Computed values

Hg8N4I3Cl in P-3m1
functional: SOGGA
mean atomic volume: 27.4 A^3/atom

PbGeSn4S4TeSe in Cm
functional: PET-MAD-S 1.6 (machine-learned potential)
mean atomic volume: 28.0 A^3/atom

Mg3SnSe4 in No. 121
functional: r2SCAN+D3(BJ)
mean atomic volume: 28.6 A^3/atom

Zr5VRu4 in P4/mmm
functional: SevenNet-0 (machine-learned potential)
remark: not the ground state
mean atomic volume: 17.7 A^3/atom

CdHg3Te4 in I-42m
functional: r²SCAN
mean atomic volume: 35.5 A^3/atom

V3CrPt12 in No. 229
functional: SevenNet-l3i5 (machine-learned potential)
mean atomic volume: 15.1 A^3/atom

GdB2 in P6/mmm
functional: PBEsol
mean atomic volume: 12.0 A^3/atom

Pd8Ag5Au in C2/m
functional: EAM (force field)
mean atomic volume: 15.5 A^3/atom

MgAg2SnTeSe3 in No. 8
functional: SevenNet-l3i5 (machine-learned potential)
mean atomic volume: 29.8 A^3/atom

scheelite-type SrCrO4
functional: r²SCAN
mean atomic volume: 13.8 A^3/atom
experiment: SrCrO4 (P21/c): volume 14.26 Å³/atom (diffraction)

InGa3AsSb3 in No. 8
functional: PBEsol
mean atomic volume: 22.7 A^3/atom

Cd3Hg2SeTe4 in No. 44
functional: MACE-MPA-0 (machine-learned potential)
mean atomic volume: 35.6 A^3/atom

Sc4AsTe4 in No. 87
functional: HSE06
mean atomic volume: 26.6 A^3/atom

Mg4Cd4S4Te3Se in No. 139
functional: r²SCAN
mean atomic volume: 22.8 A^3/atom

Ti2WCu4Al in P21/m
functional: r²SCAN
mean atomic volume: 13.8 A^3/atom

FeCu3Sb4Te4 in No. 6
functional: PBEsol
remark: not the ground state
mean atomic volume: 27.6 A^3/atom

BaTaSe3 in No. 194
functional: r²SCAN
mean atomic volume: 26.7 A^3/atom

CuFeSb in R3m
functional: SevenNet-l3i5 (machine-learned potential)
mean atomic volume: 16.6 A^3/atom

MoCoGe in No. 62
functional: SevenNet-l3i5 (machine-learned potential)
mean atomic volume: 13.5 A^3/atom

InAl2GaAs2P2 in No. 25
functional: WC
mean atomic volume: 22.8 A^3/atom

Sc2TiRu3Si3 in No. 38
functional: MACE-MPA-0 (machine-learned potential)
mean atomic volume: 15.2 A^3/atom

Li3LaAgAu3 in No. 8
functional: PET-MAD-S 1.6 (machine-learned potential)
mean atomic volume: 18.7 A^3/atom

Cu2CdGeTe4 in C2
functional: PET-MAD-S 1.6 (machine-learned potential)
mean atomic volume: 28.8 A^3/atom

Fe3Co4PdB8 in P1
functional: PET-OMat-S (machine-learned potential)
mean atomic volume: 8.2 A^3/atom